Calculated properties

Ca3Sc2O6 (space group I4/mmm)
functional: LDA
volume: 13.1 Å³/atom

GaAlAs2 (space group Pmn21)
functional: PET-OMat-S (machine-learned potential)
volume: 23.7 Å³/atom

Heusler MnNi2Al
functional: r²SCAN
volume: 12.0 Å³/atom

HfCo2Ag (space group P4/mmm)
functional: BEEF-vdW
volume: 14.6 Å³/atom

In7P2As3Sb2 (space group R3m)
functional: r²SCAN
volume: 29.5 Å³/atom

Mn3Sn2Al (space group Cmmm)
functional: PET-OMat-S (machine-learned potential)
remark: not the ground state
volume: 16.4 Å³/atom

Li5HF4 (space group R-3m), +1% biaxial strain in the (0001) plane
functional: r²SCAN
volume: 8.1 Å³/atom

Zn3S2Te (space group P3m1)
functional: Stillinger-Weber (force field)
volume: 22.9 Å³/atom

TaVCu6Zn4 (space group I4/mmm)
functional: SOGGA
volume: 12.6 Å³/atom

Ti2AlC (space group R-3m), -1.5% biaxial strain in the (11-20) plane
functional: HSE06
volume: 13.4 Å³/atom

ZnWS4 (space group C2/c)
functional: rVV10
volume: 22.3 Å³/atom

TaW3 (space group P4/mmm)
functional: r²SCAN
volume: 16.3 Å³/atom

PbCd5Se6 (space group C2/m)
functional: SevenNet-l3i5 (machine-learned potential)
volume: 24.7 Å³/atom

Nb6CN2 (space group P312)
functional: BEEF-vdW
volume: 13.7 Å³/atom

hafnium dioxide (space group Pca2_1)
functional: SCAN+rVV10
volume: 10.8 Å³/atom
lab value: HfO2 (P21/c): volume 11.53 Å³/atom (diffraction)

HfMo2SiC4 (space group P3m1)
functional: r²SCAN
volume: 12.8 Å³/atom

Rb2NaZnF6 (space group Fm-3m)
functional: r²SCAN
volume: 14.9 Å³/atom

Sr3GeO5 (space group P-43m), at 5 GPa
functional: r²SCAN
volume: 15.9 Å³/atom

ZrAu (space group P4/nmm)
functional: MACE-MPA-0 (machine-learned potential)
volume: 19.9 Å³/atom

Pd2AlGa (space group P4/mmm)
functional: GGA-PBEsol
volume: 14.2 Å³/atom

Pb3STeSe (space group C2/m)
functional: LDA
volume: 27.8 Å³/atom

Ca4Mg4Sn3Ge (space group I4mm)
functional: MACE-MPA-0 (machine-learned potential)
volume: 26.5 Å³/atom

lithium zinc arsenide (space group Cmc2_1)
functional: GGA-PBEsol
volume: 16.3 Å³/atom

α-PbO2-type GeO2 (space group Pbcn), -1.5% biaxial strain in the (001) plane
functional: r²SCAN
volume: 8.9 Å³/atom
lab value: unstrained GeO2 (P42/mnm): volume 9.22 Å³/atom (diffraction)